Simulation summary

Formula, Symmetry, Case, Functional, Remark, max. atomic spin moment m_s [Bohr magnetons], experiment
MnSn2O2Cl2, C2/m, "sheet, 2 monolayers", SCAN+rVV10, not the ground state, 4.493, -
Sr4HgPb2 intermetallic, R-3m, "In_Pb defect, substituted fraction x = 1/8", r²SCAN0, -, 0.161, -
sodium actinium yttrium sulfide (Na2AcYS4), P2/m, "As_S defect (next to 2 Ac, 3 Na and 1 Y), substituted fraction x = 1/16", PBEsol, "doubtful: differences from other cells or methods may come from unequal k-meshes, smearings or other settings", 0.489, -
BaTa2As2O11, R-3m, "Ge_As defect, with 25% germanium", PBEsol, doubtful: the cell's symmetry or starting geometry may have kept it from a lower structure, 0.313, -
zinc chromium aluminum oxide (Zn2CrAl3O8), R-3m, -, r²SCAN+rVV10, -, 2.571, -
indium gallium aluminum phosphide (In2GaAl3P6), P3m1, "Pb_In defect (site 1 of 2), substituted fraction x = 1/6", MS1, -, 0.129, -
hafnium vanadium oxide (HfVO4), -, "(001) film, ~10 Å slab cut parallel to {110} of the tetragonal parent structure, with S occupying the outermost O sites", HISS, -, 1.593, -
ordered W0.2Mo0.8S0.8Se1.2, -, "Sb_Se defect (site 1 of 6) in a sheet, substituted fraction x = 1/12", PBEsol, -, 0.136, -
nickel molybdenum oxide (NiMoO4), Cmcm, -, optB88-vdW, -, 1.550, "NiMoO4 (C2/m): ordered moment 1.45 μB (for Ni, 1.5 K, neutron powder diffraction)"
wurtzite MnTe(11-20), -, t_film = 6.6 Å, r2SCAN, not the ground state, 4.471, -
Mn4N3, I4/mmm, -, HSE06, -, 3.776, -
Ba3HfTiMnO9, P3m1, -, HSE06, -, 2.925, -
magnesium ruthenium iron oxide (Mg2RuFeO6), R3, "Ru_Fe (q = 0) defect, 40-atom simulation cell", SCAN+rVV10, -, 4.114, -
EuGa4 intermetallic, I4/mmm, "(100) slab, t_film = 6.5 Å", HSE06, -, 7.016, -
AgCrTiS4, P2, -, SCAN+rVV10, -, 2.895, -
Rb2LiLuCl6, Fm-3m, "neutral Li vacancy, 40-atom cell", r2SCAN, -, 0.078, -
BiSeBr, -, "neutral Br vacancy in a sheet, 36-atom cell", r2SCAN, "doubtful: differences from other cells or methods may come from unequal k-meshes, smearings or other settings", 0.102, -
manganese tantalum fluoride (MnTa2F12), P-1, "sheet, 2 monolayers", HSE06, -, 4.457, -
BGe11N16, P1, -, WC, doubtful, 0.095, -
americium chloride (AmCl3), P6_3/m, "(0001) slab, t_film = 8.2 Å", PBEsol, doubtful: the result may have an error that comes from the set-up or the analysis, 5.909, -
MnNi14As, P4/mmm, -, HSE06, -, 3.953, -
Cs8In4SeCl19, I4/mmm, -, TASK, -, 0.533, -
delafossite ScCuO2, R-3m, "Bi_Cu defect, substituted fraction x = 1/7", r2SCAN, "doubtful: differences from other cells or methods may come from unequal k-meshes, smearings or other settings", 0.217, -
cubic BaFeO3, -, "Cd_Fe defect, substituted fraction x = 1/7", PBEsol, doubtful: the result may have an error that comes from the set-up or the analysis, 2.656, -